{"compound": "RuB2", "space_group": "R-3m", "method": "r²SCAN", "G [GPa]": 198, "Young's modulus (Y) [GPa]": 487, "measured": "RuB2 (Pmmn): Young's modulus = 366 GPa (polycrystal, nanoindentation)"}
{"compound": "Pt5Hg2AlSi7", "space_group": "R3m", "system": "interstitial He", "method": "r²SCAN", "binding energy of a single interstitial He atom [eV]": -1.14, "lattice volume expansion due to a single helium interstitial [Å³]": 2.7, "change in total magnetization of the cell upon insertion of one He atom [μ_B]": 0.00}
{"compound": "InTiB", "space_group": "Cmmm", "method": "r²SCAN", "net magnetic moment μ [μ_B/atom]": 0.00}
{"compound": "Al3OsLu2", "space_group": "P63/mmc", "method": "r²SCAN", "formation energy from the elements [eV atom⁻¹]": -0.66}
{"compound": "Al2O3", "space_group": "P21/c", "system": "(001) facet", "method": "r²SCAN", "E_surf [J m⁻²]": 1.61, "measured": "Al2O3 (phase not stated): mean surface energy = 0.905 J/m² (polycrystal)"}
{"compound": "SnZnMgGeN4", "space_group": "Pc", "system": "(210) facet", "method": "r²SCAN", "remark": "may be polar", "E_surf [J m⁻²]": 1.78}
{"compound": "bridgmanite (MgSiO3)", "method": "HSE06", "computed direct band gap [eV]": 8.04, "measured": "MgSiO3 (enstatite, Pbca): band gap = 8.8 eV (300 K, normal-incidence specular reflectance)"}
{"compound": "VK2RbO4", "space_group": "Pnma", "method": "r²SCAN", "formation energy from the elements [eV atom⁻¹]": -2.38}
{"compound": "NaSi2N3", "space_group": "Cmc21", "method": "DD-RSH-CAM", "computed difference between the lowest direct and fundamental band gaps (E_dir − Eg) in DD-RSH-CAM [eV]": 0.08}
{"compound": "ZnP2Cl", "space_group": "P21/c", "method": "r²SCAN", "ρ_calc [g/cm³]": 3.08, "decomposition energy (negative if stable) [meV atom⁻¹]": 81, "cohesive energy of the solid [eV atom⁻¹]": 2.95}
{"compound": "TiCu4Te4", "space_group": "P-43m", "method": "HSE06", "computed direct band gap [eV]": 1.73}
{"compound": "In2Lu4Se7", "space_group": "P21/m", "method": "r2SCAN+rVV10", "net magnetic moment μ [μ_B/atom]": 0.00}
{"compound": "ZnCdGe2As4", "space_group": "I-4", "system": "(101) facet", "method": "r²SCAN", "E_surf [J m⁻²]": 0.63}
{"compound": "Mg2Rb6O5", "space_group": "P42/mnm", "method": "HSE06", "formation energy from the elements [eV atom⁻¹]": -1.42}
{"compound": "SnGe7", "space_group": "P-43m", "method": "HSE06", "formation energy from the elements [eV atom⁻¹]": 0.04}
{"compound": "MgBa2H6", "space_group": "P-3m1", "method": "r2SCAN+rVV10", "computed bandgap energy [eV]": 3.15}
{"compound": "EuCa3Se2S2", "space_group": "I4/mmm", "method": "r2SCAN+rVV10", "formation energy from the elements [eV atom⁻¹]": -2.39}
{"compound": "TaReIr2", "space_group": "Pmm2", "method": "r²SCAN", "formation energy from the elements [eV atom⁻¹]": -0.47}
{"compound": "ZrGeTe", "space_group": "P4/nmm", "system": "ISPIN = 1", "method": "r2SCAN+rVV10", "cell volume per atom [Å³/atom]": 22.9, "measured": "ZrGeTe (P4/nmm): volume = 21.42 Å³/atom (diffraction)"}
{"compound": "Al7Re8Si9", "space_group": "P4mm", "method": "r²SCAN", "ρ_calc [g/cm³]": 9.96, "decomposition energy (negative if stable) [meV atom⁻¹]": 24, "cohesive energy of the solid [eV atom⁻¹]": 5.79, "total DOS at the Fermi energy [per eV per atom]": 0.14}
{"compound": "Th2CsAs2P", "space_group": "P63mc", "system": "(10-10) facet", "method": "r2SCAN+rVV10", "E_surf [J m⁻²]": 0.94}
{"compound": "AlSi2C2N", "space_group": "Cmc21", "method": "r2SCAN, without spin-orbit coupling, at 300 K", "electron DOS mass [mₑ]": 0.64, "hole density-of-states effective mass [mₑ]": 1.46}
{"compound": "Bi4Rh3Ni3Y6Sb2", "space_group": "Pmm2", "system": "(001) facet, ISPIN = 1", "method": "r²SCAN", "E_surf [J m⁻²]": 1.02}
{"compound": "K3C6O2N8H", "space_group": "C2/c", "method": "HSE06", "computed direct band gap [eV]": 4.15}
{"compound": "NaMg4Al", "space_group": "P-6m2", "method": "r2SCAN+rVV10", "formation energy from the elements [eV atom⁻¹]": 0.08}
{"compound": "PbSrTe2", "space_group": "P-3m1", "method": "r2SCAN+rVV10", "G [GPa]": 24, "Young's modulus (Y) [GPa]": 61}
{"compound": "Bi2O6C4", "space_group": "C2/m", "method": "r2SCAN+rVV10", "G [GPa]": 20, "Young's modulus (Y) [GPa]": 52}
{"compound": "Sn4BiCa12NaTe18", "space_group": "P4/mmm", "system": "(210) facet", "method": "r²SCAN", "E_surf [J m⁻²]": 0.40}
{"compound": "BaSi2S5", "space_group": "I-42m", "method": "HSE06", "computed bandgap energy [eV]": 4.23}
{"compound": "Pr3NiTe", "space_group": "P21/m", "method": "HSE06", "remark": "4f levels left out", "computed bandgap energy [eV]": 0.00}
{"compound": "kyanite-type Al2GeO5", "space_group": "P-1", "system": "(100) surface", "method": "r²SCAN", "E_surf [J m⁻²]": 1.32}
{"compound": "AlGaNa2Se4", "space_group": "I-42m", "method": "HSE06", "computed direct band gap [eV]": 3.26, "computed Eg (with SOC) [eV]": 2.99, "ρ_calc [g/cm³]": 4.11, "decomposition energy (negative if stable) [meV atom⁻¹]": 28}